DFT results

## KInSe (space group Cmcm)
DFT-r2SCAN results
remark: doubtful: the gap is so narrow that the bands may be inverted
average electron effective mass: 0.11 m_0

## tetragonal Ta3Nb4 (space group I4/mmm), ε_biax = -0.8% in the (001) plane
HISS+SOC results
calculated band-gap energy: 0.00 eV

## rhombohedral GaAlNP (space group R3m), ε_biax = -1% in the (0001) plane
DFT-r2SCAN results
a: 3.484 angstrom
lattice constant c: 17.43 angstrom
theoretical density: 3.852 g/cm3
average nearest-neighbor distance: 2.026 angstrom
shortest Ga–neighbor distance in the first coordination shell: 2.100 angstrom
maximum distance from Ga to its first-shell neighbors: 2.321 angstrom

## CdI2-type VI2, -3% uniaxial deformation along [1-100]
rVV10 results
lowest ω_opt(Γ) (< 0 if imaginary): 87.22 1/cm

## monoclinic ZrSe2 (space group P2_1/m), lattice parameters set to ZrS2 values
DFT-PBEsol results
remark: doubtful: the gap is so narrow that the bands may be crossed or inverted
calculated direct gap E_g,dir: 0.379 eV
measured: unstrained ZrSe2 (P-3m1): smallest direct gap = 1.61 eV

## monoclinic CsKCd2SPo2 (space group Cm), ε_biax = +3.6% in the (001) plane
r2SCAN+rVV10 results
E_strain: 9.155 meV per atom
mean in-plane stress (negative in compression): 1.074 GPa

## RbPN2 (space group Fd-3m)
rVV10 results
average electron effective mass: 0.43 m_0

## trigonal K3NaMo2O8 (space group P-3m1)
DFT-PBEsol results
formation energy from the elements: -2.12 eV/atom

## orthorhombic MgSc2In (space group Pmmm)
DFT-HSE06 results
Debye temperature Θ_D from the average sound velocity: 384.1 K

## orthorhombic In3AlSbN3 (space group Pmm2)
DFT-HSE06 results
remark: doubtful
density of states within about 0.2 eV of the Fermi energy: 0.097 states/eV per atom

## rhombohedral In3Al2P2Bi3 (space group R3m), lattice parameters set to In3Al2P2Sb3 values
optB88-vdW results
density of states within about 0.2 eV of the Fermi energy: 0.129 states/eV per atom

## monoclinic MgZn3S2Te2 (space group C2)
GLLB-SC results
calculated band-gap energy: 2.85 eV

## rhombohedral IrAlF6 (space group R-3)
PET-OMat-S (machine-learned potential) results
average volume per atom: 12.1 A^3/atom

## tetragonal AlPt5P (space group P4/mmm)
vdW-DF-C09 results
density of states within about 0.2 eV of the Fermi energy: 0.141 states/eV per atom

## orthorhombic Nb4Mo3Pt (space group Pmmm), +4.5% equibiaxial strain in (001), other strain components zero
DFT-HSE06 results
calculated band-gap energy: 0.00 eV

## cubic In4SbAs3 (space group Pm-3m)
HISS results
calculated band-gap energy: 0.00 eV